First-principles data

[r2SCAN+rVV10] Ni₃GeTe₂ (P6₃/mmc): heat of formation = -0.27 eV per atom
[vdW-DF-cx] TiRhCoIn (I4̄m2): near-Fermi-level density of states (DOS, window half-width ≈ 0.4 eV) = 0.678 states/eV per atom, highest spin moment of any atom = 0.931 Bohr magnetons
[optB88-vdW] MgAuP (P6₃/mmc): calculated band-gap energy = 0.00 eV
[LDA] CoPt₃ (P4/nmm): cell volume per atom = 13.7 Å³ per atom [lab value: CoPt3 (Pm-3m): volume = 14.06 Å³/atom (diffraction)]
[HSE06@PBE] ordered Sn₀.₆₂₅Ge₀.₃₇₅O (P4mm), +2.4% biaxial strain in the (001) plane, other dimensions held: calculated band-gap energy = 1.41 eV
[r²SCAN] MgCs₂SiTeSe₃ (Cm): cell volume per atom = 33.9 Å³ per atom
[r²SCAN] Ti₂W₃Ni (C2), at 8 GPa: a = 5.178 Å, b-axis lattice constant = 7.918 Å, cell parameter along the c axis = 4.985 Å, crystal density = 13.15 g/cc, nearest-neighbor distance averaged over all atoms = 2.587 Å
[MACE-MPA-0 (machine-learned potential)] niobium(IV) selenide (Pa3̄) (remark: doubtful: it includes the strain energy of another functional's geometry): heat of formation = -0.40 eV per atom